Simulation summary

[PET-MAD-S 1.6 (machine-learned potential)] AlInGa2As3Sb (Amm2, no. 38), +3% isotropic strain within the (001) plane: volume per atom = 26.4 Å^3/atom
[SevenNet-l3i5+D3(BJ) (machine-learned potential)] WMo2S5Te (P3m1), +1% biaxial strain in the (0001) plane: volume per atom = 18.5 Å^3/atom
[DFT (PBEsol)] SnGe3O4 (R3, no. 146): volume per atom = 15.0 Å^3/atom
[HSE06+D3(BJ)] HfZr2S4Se2 (P-3m1, no. 164): volume per atom = 22.1 Å^3/atom
[r2SCAN+D3(BJ)] BrCl (Cmcm), -0.5% biaxial strain in the (100) plane (remark: doubtful: it relaxed to a cell whose proportions differ from the given one's by over 8%): volume per atom = 28.8 Å^3/atom
[N12-SX] ScYIr4 (F-43m, no. 216): volume per atom = 17.4 Å^3/atom
[hybrid DFT (HSE06)] CaIn2O4 (Fd-3m, no. 227): volume per atom = 14.2 Å^3/atom
[GFN1-xTB (tight binding)] 2H-WSe2 (P63/mmc), -1% uniaxial strain along [0001]: volume per atom = 18.7 Å^3/atom [lab value: unstrained WSe2 (P63/mmc): volume = 20.26 Å³/atom (diffraction)]
[rev-vdW-DF2] Hf3Zr2S6Se4 (P3m1), at 0.5 GPa: volume per atom = 23.1 Å^3/atom
[DFT (r2SCAN)] Co2PdSi2 (P4/mbm, no. 127): volume per atom = 11.5 Å^3/atom
[PET-OMat-S (machine-learned potential)] W2AlGaS8 (Cm): volume per atom = 19.2 Å^3/atom
[r2SCAN+rVV10] Zn2NiSi (P63/mmc): volume per atom = 13.0 Å^3/atom
[TM] Sc3GeSe2 (Immm, no. 71): volume per atom = 20.3 Å^3/atom
[CHGNet 0.3.0 (machine-learned potential)] NbVB8 (C2/m, no. 12), at 12 GPa: volume per atom = 8.0 Å^3/atom
[MACE-MPA-0 (machine-learned potential)] TaRuPtCu (Pmmm, no. 47): volume per atom = 14.5 Å^3/atom
[r2SCAN+D4+SOC] In2GaAl2As5 (R3m, no. 160), at 1 GPa: volume per atom = 24.4 Å^3/atom
[DFT (PBEsol)] CaMg3Se4 (Cm, no. 8), under uniaxial strain of -3.6% in the [010] direction: volume per atom = 27.8 Å^3/atom
[DFT (LDA)] NaAu (Fm-3m, no. 225): volume per atom = 23.5 Å^3/atom
[BEEF-vdW] CdHg5S4Se2 (P1, no. 1): volume per atom = 27.8 Å^3/atom
[MACE-MPA-0 (machine-learned potential)] Rb2CuAuC4 (Pmmm, no. 47), at 1.5 GPa: volume per atom = 23.5 Å^3/atom
[hybrid DFT (HSE06)] ScAlN2 (I41/amd, no. 141), -4.5% isotropic strain within the (110) plane: volume per atom = 9.3 Å^3/atom
[PET-MAD-S 1.6 (machine-learned potential)] SrMgGa4 (P6/mmm, no. 191): volume per atom = 21.5 Å^3/atom
[rev-vdW-DF2] LiCu3TiSe4 (P-43m, no. 215): volume per atom = 20.9 Å^3/atom
[DFT (PBEsol)] Ti7In (Fm-3m): volume per atom = 17.1 Å^3/atom